Computed values

rev-vdW-DF2 run on zincblende cadmium(II) telluride finished: B0 = 37 GPa [measured: bulk modulus 42.4 GPa]
PET-OMAD-S (machine-learned potential) run on 3C-SiC (F-43m) finished: B0 = 213 GPa [measured: bulk modulus 221 GPa (zinc-blende (B3, 3C), powder, 300 K, in situ synchrotron XRD)]
PET-MAD-S 1.6 (machine-learned potential) run on SnGe9Si6 (P3m1) finished: B0 = 71 GPa
PET-OMAD-S (machine-learned potential) run on Cd3Zn3S5Se (Cm) finished: B0 = 64 GPa
r²SCAN+rVV10 run on TaSe2 (P63/mmc) finished: B0 = 48 GPa [measured: TaSe2 (phase not stated): bulk modulus 44 GPa]
MACE-MPA-0 (machine-learned potential) run on ordered Hf0.25Zr0.75S2 (#166) finished: B0 = 84 GPa
DFT (PBEsol) run on AgTlSe (#62) finished: B0 = 54 GPa
PET-OMat-S (machine-learned potential) run on Fe2Co3Ni3 (P4mm) finished: B0 = 171 GPa
DFT (PBE) run on S (P3121) (remark: doubtful: it relaxed to a cell whose proportions differ from the given one's by over 8%) finished: B0 = 7 GPa [measured: S (orthorhombic, Fddd): bulk modulus 7.7 GPa]
PBE+D3(BJ) run on ZrSnCl8 (#3) finished: B0 = 11 GPa
MACE-MPA-0 (machine-learned potential) run on ordered Hf0.5Ti0.5NbSi4 (#38) finished: B0 = 166 GPa
DFT (PBEsol) run on Ca2AlTaO6 (#123) finished: B0 = 189 GPa
PET-OMAD-S+D3(BJ) (machine-learned potential) run on layered hexagonal AlN (P63/mmc), started as P63/mmc finished: B0 = 218 GPa [measured: AlN (wurtzite, P63mc): bulk modulus 202 GPa]
MACE-MPA-0 (machine-learned potential) run on Co2NCl (#156) (remark: doubtful: it relaxed to a cell whose proportions differ from the given one's by over 8%) finished: B0 = 60 GPa
PBE+D3(BJ) run on zinc-blende GaSb (F-43m) finished: B0 = 51 GPa [measured: bulk modulus 56 GPa (polycrystal, 298 K)]
PET-OMAD-S (machine-learned potential) run on ordered In0.75Ga0.25Sb (#156) finished: B0 = 42 GPa
SevenNet-l3i5 (machine-learned potential) run on PbSnO2Se (P4/mmm) finished: B0 = 81 GPa
DFT (PBE) run on PtCoSi2 (#26) finished: B0 = 187 GPa
DFT (r2SCAN) run on indium(II) telluride (InTe) (#225) finished: B0 = 46 GPa [measured: bulk modulus 69.7 GPa (6-coordinate)]
PET-MAD-S 1.6 (machine-learned potential) run on SnPbSi6 (R3m) finished: B0 = 69 GPa
PET-OMat-S+D3(BJ) (machine-learned potential) run on C3Si3N8 (R3) finished: B0 = 224 GPa
PET-OMat-S (machine-learned potential) run on Rb4HCl3 (#139) finished: B0 = 13 GPa
SevenNet-0 (machine-learned potential) run on tantalum diboride (TaB2) (#194) finished: B0 = 295 GPa [measured: TaB2 (AlB2-type hexagonal, P6/mmm): bulk modulus 336.3 GPa (powder, equation of state from high-pressure X-ray diffraction)]
PET-MAD-S 1.6+D3(BJ) (machine-learned potential) run on ScInN2 (Cm) finished: B0 = 200 GPa
SevenNet-0+D3(BJ) (machine-learned potential) run on ordered Li0.5Na0.5TaO3 (#146) finished: B0 = 117 GPa
DFT (PBEsol) run on β-cobalt monoaluminide finished: B0 = 194 GPa [measured: bulk modulus 162 GPa (CsCl type)]
PBE+U run on zinc-blende CuCl (F-43m) finished: B0 = 42 GPa [measured: bulk modulus 39.33 GPa (zincblende, single crystal, adiabatic, ultrasonic pulse)]
PET-OMat-S (machine-learned potential) run on ordered Ga0.6Al0.4As0.8P0.2 (#160) finished: B0 = 65 GPa
PET-OMat-S (machine-learned potential) run on Cu6S5Te (#156) finished: B0 = 76 GPa
PET-OMAD-S (machine-learned potential) run on cristobalite-type BPO4 (I-4) finished: B0 = 55 GPa [measured: bulk modulus 56 GPa (powder, high-pressure X-ray diffraction)]
MACE-MPA-0 (machine-learned potential) run on Zr2TiN (#194) finished: B0 = 108 GPa
MACE-MPA-0 (machine-learned potential) run on SrMnCoAs2 (#119) finished: B0 = 62 GPa